- Sn2Ge4TeSe5 in P1, #1: r²SCAN (remark: doubtful: it includes the strain energy of another functional's geometry) enthalpy of formation -0.2 eV/atom
- hexagonal close-packed Ir: MEAM (force field) cell volume per atom 14 Å³ per atom; vs lab value: Ir (Fm-3m): volume 14.15 Å³/atom (diffraction)